Simulation summary

RPBE predicts that GdIn$_3$ [Pm$\bar{3}$m] has a formation energy of -0.41 eV per atom. revPBE+D3 predicts that Co2VGa [Fm-3m] has a cell parameter a of 5.672 Å. When it is measured, a = 5.779 Å (Heusler). DD-r2SCANH with spin-orbit coupling gives β-Ga$_2$O$_3$ [C2/m] (on the r2SCAN structure) a theoretical electronic band gap of 5.50 eV. Experimentally, it has a band gap of 4.6 eV (beta, monoclinic, powder, 300 K, diffuse reflectance). B3LYP predicts that Li$_2$GeO$_3$ [Cmc2$_1$] has a theoretical E$_g$^dir of 5.96 eV. As measured, it has an optical gap of 6.0 eV. PBEsol-1/2 gives Nd$_4$InSbS$_9$ [P4$_3$2$_1$2] (on the r2SCAN structure) (remark: 4f levels left out) a theoretical electronic band gap of 3.33 eV. When Nd4InSbS9 (tetragonal) is measured, the band gap is 2.12 eV. PBE0 predicts that CeB$_6$ [Pm$\bar{3}$m] has a V/N of 10.0 A^3/atom. Experimentally, CeB6 (Pm-3m) has a volume of 10.11 Å³/atom (100 K, diffraction). HSE06+D3 predicts that double perovskite Ca$_2$InNbO$_6$ (remark: of the electrons alone, at long wavelengths) has a refractive index (RI) of 2.03 and a Δn of 0.0236. vdW-DF2 predicts that α-ZrSi [Pnma] has a cell parameter a of 7.164 Å, a lattice constant b of 3.859 Å and a lattice constant c of 5.404 Å. Experiment gives it a = 6.993, b = 3.784, c = 5.3 Å (powder, Debye-Scherrer XRD, on the paper's own axes). vdW-DF3-opt2 gives B19 TiPt [Pmma] a formation energy of -0.94 eV per atom. revTPSS predicts that orthorhombic NdFeO$_3$ has a V/N of 11.8 A^3/atom. Experimentally, it has a volume of 11.82 Å³/atom (293 K, diffraction). PBE+D3 predicts that rock-salt YbS (remark: the same as without the splitting, since it is a metal in PBE+D3) has an ω$_{max}$(Γ) with LO-TO splitting of 239 cm-1. Experimentally, it has a zone-centre LO phonon of 272 cm⁻¹ (IR). r2SCAN+D4 predicts that Li2CdGeS4 [Pmn21] has a formation energy of -1.01 eV per atom. B3LYP predicts that fluorite EuF$_2$ has a static k value of 8.9. When it is measured, the static permittivity is 7.7 (298 K, at 1-300 kHz). revPBE predicts that Pb4FeSb6S14 [P21/c] (remark: it relaxed far from the starting structure) has a cell parameter a of 4.082 Å, a lattice constant b of 20.720 Å, a lattice constant c of 16.687 Å and a beta of 92.50 °. HSE gives Ga$_2$Sn$_2$S$_5$ [Pna2$_1$] a V/N of 24.5 A^3/atom. Experimentally, it has a volume of 23.33 Å³/atom (diffraction). G0W0 and the Wannier-Mott model, for the lowest exciton, which may be dark or indirect predicts that olivine-type Tm$_2$ZnS$_4$ (on the r2SCAN structure) (remark: with the binding by the Wannier–Mott model; 4f levels left out) has a theoretical E$_g$ (optical) of 3.94 eV. Experiment gives it a band gap of 3.6 eV (olivine type). HSE06+D3 predicts that BaSm2ZnO5 [Pnma] (remark: 4f levels left out) has a theoretical electronic band gap of 4.59 eV. HSEsol gives cubic BaZrO$_3$ [Pm$\bar{3}$m] (remark: of the electrons alone, at long wavelengths) a refractive index (RI) of 2.07 and a Δn of 0.000. PBE0 gives delta′-LiAl3 [Pm-3m] a G (polycrystalline average) of 40.9 GPa, an isotropic Young's modulus of 102 GPa, an isotropic Poisson's ratio of 0.253, a C11 of 151 GPa, a C12 of 28.3 GPa and a C13 of 28.3 GPa. vdW-DF3-opt2 gives CrF2 [P21/c] a V/N of 13.1 A^3/atom. In experiments on it, the volume is 12.96 Å³/atom (diffraction). vdW-DF2 gives EuPd$_2$Si$_2$ [I4/mmm] (remark: in its own antiferromagnetic order) a net magnetization of 0.00 Bohr magnetons per atom. RPBE predicts that aragonite (CaCO$_3$) has a V/N of 12.4 A^3/atom. In the lab, it shows a volume of 12.53 Å³/atom (diffraction). PBE+D3 predicts that langasite-type Ca$_3$Ga$_3$TaSi$_2$O$_{14}$ has a C33 of 216 GPa, a C44 of 27.6 GPa and a C66 of 37.9 GPa. Measurements on Ca3Ga3TaSi2O14 (P321) find a C33 of 218.3 GPa (4.2 K, ultrasonic pulse-echo), a C44 of 41.5 GPa (impedance and pulse-echo) and a C66 of 44.2 GPa (langasite type, single crystal, 298 K, resonance-antiresonance). SCAN gives CuAu-I-type MnPt a V/N of 14.3 A^3/atom. As measured, it has a volume of 14.66 Å³/atom (diffraction). r2SCAN+D4 predicts that Pd$_2$Si [P$\bar{6}$2m] has a formation energy of -0.71 eV per atom. When it is measured, the formation enthalpy is -240 kJ/mol (298 K). r2SCAN with spin-orbit coupling, by independent particles and with the shift to HSE06's gap, at long wavelengths gives hexagonal LiIO$_3$ (on the r2SCAN structure) a refractive index (RI) of 1.92 and a Δn of 0.212. In experiments on it, the refractive index is 1.883 (hexagonal, at 633 nm) and the size of the birefringence is 0.15 (α, single crystal, approximate, no - ne). SCAN gives DyCuGe [P6$_3$mc] a cell parameter a of 4.188 Å and a lattice constant c of 7.194 Å. As measured, it has a = 4.231, c = 7.179 Å (polycrystal, 300 K, powder XRD). HSE gives thortveitite-type Mn2P2O7 [C2/m] (on the r2SCAN+U structure) (remark: on the structure from r²SCAN+U) an ε$_{inf}$ of 2.90. r2SCAN0 predicts that CaB6 [Pm-3m] has a theoretical E$_g$^dir of 1.09 eV. Experiment gives CaB6 (Pm-3m) a band gap of 1.15 eV (cubic hexaboride, single crystal, ARPES combined with RIXS and x-ray absorption). optB88-vdW gives chalcopyrite LiInTe2 [I-42d] a V/N of 33.8 A^3/atom. r2SCAN-L gives 1T-TiS2 [P-3m1] a theoretical E$_g$^dir of 0.57 eV. MS2 predicts that Bi$_2$Mo$_2$O$_9$ [P2$_1$/c] has a cell parameter a of 11.830 Å, a lattice constant b of 10.807 Å, a lattice constant c of 16.777 Å and a beta of 134.56 °.